Calculated properties

Compound	Symmetry	System	Theory	Remark	Result	experimental value
β-Nb$_{2}$N	P$\bar{3}$1m, #162	neutral N vacancy (site 2 of 2), 27 atoms per supercell	GGA-PBE	-	average outward relaxation of the first-neighbor shell around the defect 0.015 Å; greatest distance moved by any host atom 0.041 Å	-
Ti$_{3}$CN$_{2}$	C2/m, #12	-	DFT-LDA	-	calculated electronic band gap 0.00 eV	-
AgCuAl	P3m1	(11-20) surface, 5.6 Å film	GGA-PBEsol	-	density of electronic states g(E) within roughly 0.2 eV on either side of the Fermi level 0.385 states/eV per atom	-
Ru$_{2}$Ni	P$\bar{3}$m1, #164	(11$\bar{2}$0) face, thickness t = 6.6 Å	GGA-PBEsol	-	average distance from each atom to its closest neighbor 2.475 Å; z$_{max}$ − z$_{min}$ of the slab's atomic positions 5.027 Å; minimum nearest-neighbour distance 2.382 Å	-
Hf$_{2}$Zr$_{4}$C$_{3}$N$_{3}$	C2/m, #12	(100) face, thickness t = 9.8 Å	GGA-PBE	-	average distance from each atom to its closest neighbor 2.199 Å; z$_{max}$ − z$_{min}$ of the slab's atomic positions 8.127 Å; minimum nearest-neighbour distance 2.129 Å	-
Sc2GaAlN4	R3m	-	GGA-PBE	-	unit cell dimension a 3.089 Å; cell length c 30.02 Å	-
AgCuIn$_{4}$	I422, #97	(100) face, thickness t = 6.8 Å	GGA-PBEsol	-	density of electronic states g(E) within roughly 0.2 eV on either side of the Fermi level 0.419 states/eV per atom	-
ordered Sn$_{0.5}$Ge$_{0.5}$O$_{2}$	Pmmm, #47	-	SevenNet-0+D3(BJ) (machine-learned potential)	-	G$_{H}$ 94.70 GPa; E$_{Hill}$ 245.4 GPa; ν (Hill average) 0.296; longitudinal acoustic velocity (polycrystalline average) 7.152 km/s; polycrystalline shear wave velocity 3.851 km/s; Debye temperature Θ$_{D}$ from the average sound velocity 574.4 K	-
CoFe	P$\bar{6}$m2, #187	(11$\bar{2}$0) face, thickness t = 8.6 Å	GGA-PBE	doubtful	E$_{vac}$ − E$_{F}$ 4.48 eV	-
ordered MgSn$_{0.25}$Si$_{0.75}$N$_{2}$	C2, #5	-	HSE06@PBE	-	calculated widest DOS gap near the Fermi level E$_{F}$ 4.074 eV; calculated ε(lowest unoccupied) − ε(highest occupied) 4.074 eV	-
M'-YTaO$_{4}$	P2/c, #13	-	GGA-PBE	-	unit cell dimension a 5.144 Å; b 5.535 Å; cell length c 5.326 Å	a = 5.11, c = 5.292 Å (XRD, on the paper's own axes)
ordered FeSe$_{0.5}$Te$_{0.5}$	P$\bar{6}$m2, #187	As incorporated on the Se sublattice, site fraction 1/8	GGA-PBE	-	unit cell dimension a 3.993 Å; cell length c 5.050 Å; mean dopant–neighbour distance over the 6 closest atoms 2.591 Å; relative change in volume per atom -0.414 %	-
MoS2	-	neutral Mo vacancy in a sheet, under +1.5% of biaxial strain in its plane, 36-atom cell, S-rich	PET-OMat-S (machine-learned potential)	-	defect formation enthalpy ΔH$_{f}$ 3.72 eV	-
TiAs$_{2}$	Pnnm, #58	(010) face, thickness t = 16.4 Å	DFT-LDA	doubtful: it includes the strain energy of another functional's geometry	specific surface energy 1.28 J m⁻²	-
(100) AgCuAs2S2 surface	Pmn2_1, #31	film 7.6 angstroms in thickness	GGA-PBEsol	-	density of electronic states g(E) within roughly 0.2 eV on either side of the Fermi level 0.327 states/eV per atom	-
HfO$_{2}$	Pbca, #61	N incorporated on the O sublattice (4-fold site), site fraction 1/32	SevenNet-l3i5 (machine-learned potential)	-	substitutional energy 4.82 eV	-
ordered Ga$_{0.5}$Al$_{0.5}$N	P3m1, #156	Ge incorporated on the N sublattice (site 6 of 6), site fraction 1/24	DFT-LDA	doubtful: it includes the strain energy of another functional's geometry	substitutional energy 6.60 eV	-
ordered Sn$_{0.5}$Si$_{2.5}$N$_{4}$	Pm, #6	Se incorporated on the N sublattice (site 6 of 8), site fraction 1/16	r²SCAN	-	unit cell dimension a 7.648 Å; b 2.954 Å; cell length c 7.901 Å; mean nearest-neighbor distance d$_{NN}$ of the dopant site 2.297 Å; relative change in volume per atom 0.130 %	-
ordered Ba$_{0.5}$Ca$_{0.5}$TiO$_{3}$	P4/mmm, #123	-	HSE	-	calculated electronic band gap 3.22 eV	-
monoclinic GaTe	-	-	PET-OMAD-S+D3(BJ) (machine-learned potential)	-	formation energy -0.26 eV per atom	formation enthalpy -78 kJ/mol (298 K, calorimetry)
delafossite PdCoO2	R-3m	(11-20) surface, 5.7 Å film	GGA-PBEsol	doubtful: it includes the strain energy of another functional's geometry	specific surface energy 1.77 J m⁻²	-
Si4GeC3	P-43m	-	r2SCAN+rVV10	doubtful	density of electronic states g(E) within roughly 0.4 eV on either side of the Fermi level 0.077 states/eV per atom	-
HfPb2Si3N8	C2	-	GGA-PBEsol	doubtful: the cell and its end members may not have kept one structure	alloy formation enthalpy from the C2 parent compounds Pb$_{3}$Si$_{3}$N$_{8}$ and Hf$_{3}$Si$_{3}$N$_{8}$ -21.03 meV per atom	-
LaYO$_{3}$	P3m1, #156	(11$\bar{2}$0) face, thickness t = 5.7 Å	PBE0@PBE	-	calculated smallest direct gap 4.872 eV	-